GGA-PBEsol gives Dy3AlN in Pm-3m, #221 a calculated density of 8.311 g/cm3, a mean distance to the closest neighbouring atom of 2.559 Å, a cell parameter a of 4.726 Å and a mean bond length between the Dy site and its 2 nearest neighbours of 2.363 Å. In experiments on it, a = 4.751 Å (X-ray powder diffraction).
MACE-MPA-0+D3(BJ) (machine-learned potential) predicts that LaBiAl2O6 in P-3m1, #164 has a shear modulus (VRH average) of 28.43 GPa, an E_VRH of 80.42 GPa, a C11 of 151.8 GPa, a C12 of 149.5 GPa, a C13 of 144.4 GPa and a C33 of 289.6 GPa.
GGA-PBEsol gives Ba3Mn2O8 in R-3m, #166 a m_e* of 1.64 m₀.
PBE0@PBE predicts that ordered W0.25Mo0.75Te2 in Pmm2, #25 has a calculated minimum direct band gap of 1.976 eV.
GGA-PBEsol predicts that In6AsSb5 in Cm, #8 has an average volume per atom of 33.5 Å³/atom.
GGA-PBE gives KCr3O8 in C2/m, #12 (-1% strain applied along the [001] axis) a m_e* of 1.12 m₀.
GGA-PBE gives a sheet of C (+3% uniaxial strain along a shortest lattice vector) an E_strained − E_unstrained of 22.39 meV atom⁻¹ and a 2D uniaxial stress σ (positive in tension) of 9.572 N/m.
LDA predicts that a nanosheet of TiSnSSe3 (+3% uniaxial strain along the shortest lattice vector, other dimensions fixed) has a WF of 5.97 eV.
GGA-PBE gives MnCoP in Pnma, #62 (biaxially strained by -0.75% in the (001) plane) an average volume per atom of 11.2 Å³/atom. As measured, unstrained MnCoP (Pnma) has a volume of 11.63 Å³/atom (diffraction).
GGA-PBEsol gives MoP in I4_1md, #109 (at the lattice parameters of TaP) an incompressibility of 159 GPa. In experiments on MoP (WC-type hexagonal, P-6m2), the bulk modulus is 213 GPa (powder, 300 K, high-pressure synchrotron XRD).
LDA gives Ga2AlAsSb2 in P3m1, #156 (biaxially strained by +0.5% in the (0001) plane) an E_strained − E_unstrained of 0.539 meV atom⁻¹ and a ⟨σ_∥⟩ (tension positive) of 0.652 GPa.
GFN1-xTB (tight binding) predicts that InGaAlAs3 in Cm (+0.5% uniaxial strain along [001]) has an average volume per atom of 23.6 Å³/atom.
MACE-MPA-0 (machine-learned potential) predicts that ordered PbGe2.5Si2.5 in Pm, #6 has a shear modulus (VRH average) of 26.30 GPa and an E_VRH of 69.13 GPa.
PBE+U gives K4MgMn3F12 in Im-3m, #229 a total magnetic moment per atom of 0.25 μB per atom.
GGA-PBE gives Ni9Al3C in P4/mmm, #123 a cell parameter a of 3.695 Å and a lattice parameter c of 10.51 Å.
LDA gives GeSSe in P3m1, #156 (+1% strain applied along the [11-20] axis) an average volume per atom of 20.1 Å³/atom.